Within rev-vdW-DF2, Mo2SeTe3 (space group P3m1) (at 4 GPa) is found to have a cell parameter a of 3.419 Å, a unit-cell edge length c of 13.22 Å, a ρ of 8.109 g/cm³, a mean NN distance of 2.652 Å, a minimum first-shell coordination distance d_min of Te of 2.700 Å and a largest Te–ligand distance in the first coordination shell of 2.712 Å.

Within r²SCAN, Cd₄SSe₂Te (space group Pm, monoclinic) (+2% isotropic strain within the (001) plane) is found to have a cell parameter a of 7.275 Å, a lattice parameter b of 4.456 Å, a unit-cell edge length c of 7.408 Å, a ρ of 5.305 g/cm³, a mean NN distance of 2.640 Å and a minimum first-shell coordination distance d_min of Se of 2.638 Å.

Within GGA-PBE, AlSc₂Y₃N₆ (space group P3m1, trigonal) (ordering with P3m1 symmetry, 14% of pairs unlike) is found to have a cell parameter a of 3.300 Å, a unit-cell edge length c of 16.05 Å, a ρ of 5.130 g/cm³ and a mean NN distance of 2.312 Å.

Ni₆Ho₃Ge₂ (space group Im3̄m, cubic) was studied in GGA-PBE, where its cell parameter a equals 8.819 Å.

Pb2ZrTiO6 (space group P4mm) was studied in GGA-PBE, where its cell parameter a equals 4.002 Å, its unit-cell edge length c equals 8.911 Å, its ρ equals 7.557 g/cm³ and its mean NN distance equals 2.068 Å.

Ag5CuIn2 (space group Pmm2) was studied in GGA-PBE, where its cell parameter a equals 4.781 Å, its lattice parameter b equals 5.901 Å, its unit-cell edge length c equals 5.177 Å, its ρ equals 9.466 g/cm³, its mean NN distance equals 2.906 Å and its minimum first-shell coordination distance d_min of In equals 2.900 Å.

TiHfCs₄Cl₁₂ (space group R3̄m, rhombohedral) (at a pressure of 2 GPa) was studied in GGA-PBEsol, where its cell parameter a equals 6.982 Å, its unit-cell edge length c equals 34.17 Å, its ρ equals 4.087 g/cm³, its mean NN distance equals 2.622 Å, its minimum first-shell coordination distance d_min of Cs equals 3.469 Å and its largest Cs–ligand distance in the first coordination shell equals 3.512 Å.

Co₈RhIr (space group P3m1, trigonal) was studied in GGA-PBE, where its cell parameter a equals 2.587 Å, its unit-cell edge length c equals 20.36 Å, its ρ equals 10.79 g/cm³, its mean NN distance equals 2.500 Å, its minimum first-shell coordination distance d_min of Ir equals 2.587 Å and its largest Ir–ligand distance in the first coordination shell equals 2.623 Å.

AuSbTe₂ (space group R3m, rhombohedral) was studied in GGA-PBEsol, where its cell parameter a equals 4.145 Å, its unit-cell edge length c equals 21.29 Å, its ρ equals 9.030 g/cm³ and its mean NN distance equals 2.870 Å.

Within rev-vdW-DF2, 3R-MoSe₂ (+0.5% isotropic strain within the (0001) plane) is found to have a cell parameter a of 3.323 Å, a unit-cell edge length c of 19.39 Å, a ρ of 6.819 g/cm³, a mean NN distance of 2.543 Å, a minimum first-shell coordination distance d_min of Se of 2.543 Å and a largest Se–ligand distance in the first coordination shell of 2.544 Å. As measured, unstrained MoSe2 (2H, P63/mmc) has a density of 6.9 g/cm³. As measured, unstrained MoSe2 (3R, R3m) has a = 3.292, c = 19.392 Å.

Within r²SCAN, MoTi₂Hf₃N₆ (space group Pm, monoclinic) (-1.6% isotropic strain within the (010) plane) is found to have a cell parameter a of 5.362 Å, a lattice parameter b of 3.152 Å, a unit-cell edge length c of 7.423 Å, a ρ of 10.74 g/cm³, a mean NN distance of 2.128 Å and a minimum first-shell coordination distance d_min of N of 2.009 Å.

SiSe2 (space group Ibam) was studied in PBE+D3(BJ), where its cell parameter a equals 5.849 Å, its lattice parameter b equals 9.427 Å, its unit-cell edge length c equals 5.840 Å, its ρ equals 3.837 g/cm³, its mean NN distance equals 2.298 Å and its minimum first-shell coordination distance d_min of Se equals 2.298 Å. Measurements on SiSe2 (Ibam) find a = 5.998, b = 9.669, c = 5.851 Å (diffraction, on the paper's own axes) and a density of 3.65 g/cm³.

Within GGA-PBE, Co₂Ge (space group Pnma, orthorhombic) is found to have a cell parameter a of 5.038 Å, a lattice parameter b of 3.836 Å, a unit-cell edge length c of 7.214 Å, a ρ of 9.078 g/cm³, a mean NN distance of 2.374 Å and a minimum first-shell coordination distance d_min of Co of 2.353 Å. When it is measured, a = 5.02, b = 3.82, c = 7.26 Å (orthorhombic Co2Si-type, XRD, on the paper's own axes). When Co2Ge (hexagonal, P63/mmc) is measured, the density is 8.91 g/cm³.

ilmenite-type SnCaO₃ (+0.5% uniaxial deformation along [0001]) was studied in GGA-PBEsol, where its cell parameter a equals 5.506 Å, its unit-cell edge length c equals 15.33 Å, its ρ equals 5.120 g/cm³, its mean NN distance equals 2.108 Å, its minimum first-shell coordination distance d_min of O equals 2.064 Å and its largest O–ligand distance in the first coordination shell equals 2.452 Å. Experiment gives unstrained SnCaO3 (R-3) a = 5.487, c = 15.287 Å (diffraction). Experiment gives unstrained SnCaO3 (perovskite type, Pnma) a density of 5.572 g/cm³ (X-ray cell volume).

VMoN2 (space group P-3m1) (+2% uniaxial strain along [0001]) was studied in r²SCAN, where its cell parameter a equals 2.792 Å, its unit-cell edge length c equals 5.578 Å, its ρ equals 7.715 g/cm³, its mean NN distance equals 2.102 Å, its minimum first-shell coordination distance d_min of V equals 2.072 Å and its largest V–ligand distance in the first coordination shell equals 2.072 Å.

Within PBE+U, Ni₂Tl₂O₃F₂ (space group C2/m, monoclinic) is found to have a cell parameter a of 11.10 Å, a lattice parameter b of 8.151 Å, a unit-cell edge length c of 5.868 Å and an angle between the a and c axes of the conventional cell of 96.10 °.

HgCsAs₃O₆ (space group R3, rhombohedral) was studied in GGA-PBEsol, where its cell parameter a equals 9.763 Å, its unit-cell edge length c equals 7.981 Å, its ρ equals 4.947 g/cm³ and its mean NN distance equals 1.912 Å.

Ga₇Cu₄Eu₃ (space group C2/m, monoclinic) was studied in PBE+U, where its cell parameter a equals 16.13 Å, its lattice parameter b equals 4.285 Å, its unit-cell edge length c equals 9.890 Å and its angle between the a and c axes of the conventional cell equals 127.4 °.

Within GGA-PBE, NiFeF₄ (space group Cmmm, orthorhombic) is found to have a cell parameter a of 6.667 Å, a lattice parameter b of 6.743 Å, a unit-cell edge length c of 3.207 Å, a ρ of 4.389 g/cm³ and a mean NN distance of 2.010 Å.

MoPI (space group P6̄m2, hexagonal) (at a pressure of 1.5 GPa) was studied in rev-vdW-DF2, where its cell parameter a equals 3.373 Å, its unit-cell edge length c equals 12.28 Å, its ρ equals 6.966 g/cm³ and its mean NN distance equals 2.615 Å.

Pd₃Pt₂Mn₅ (space group P2/m, monoclinic) (+3.6% isotropic strain within the (010) plane) was studied in GGA-PBE, where its cell parameter a equals 7.120 Å, its lattice parameter b equals 2.889 Å, its unit-cell edge length c equals 7.723 Å, its ρ equals 10.35 g/cm³, its mean NN distance equals 2.743 Å and its minimum first-shell coordination distance d_min of Pt equals 2.733 Å.

CoFeO₂ (space group P4/mmm, tetragonal) (+1.5% isotropic strain within the (001) plane) was studied in GGA-PBEsol (remark: not the ground state), where its cell parameter a equals 3.034 Å, its unit-cell edge length c equals 4.127 Å, its ρ equals 6.415 g/cm³, its mean NN distance equals 2.063 Å, its minimum first-shell coordination distance d_min of Fe equals 2.063 Å and its largest Fe–ligand distance in the first coordination shell equals 2.146 Å.

chalcopyrite MgSiN₂ (space group I4̄2d, tetragonal) (+0.8% uniaxial deformation along [001]) was studied in GGA-PBE, where its cell parameter a equals 4.614 Å, its unit-cell edge length c equals 8.146 Å, its ρ equals 3.079 g/cm³, its mean NN distance equals 1.851 Å, its minimum first-shell coordination distance d_min of N equals 1.765 Å and its largest N–ligand distance in the first coordination shell equals 1.765 Å. As measured, unstrained MgSiN2 (Pna21) has a density of 3140 kg/m³, or 3.14 g/cm³ (ceramic, 300 K).

Within GGA-PBEsol, Sn₄S₇Se (space group R3m, rhombohedral) (+3.6% isotropic strain within the (0001) plane) is found to have a cell parameter a of 7.661 Å, a unit-cell edge length c of 17.60 Å, a ρ of 4.333 g/cm³, a mean NN distance of 2.595 Å, a minimum first-shell coordination distance d_min of Se of 2.733 Å and a largest Se–ligand distance in the first coordination shell of 2.733 Å.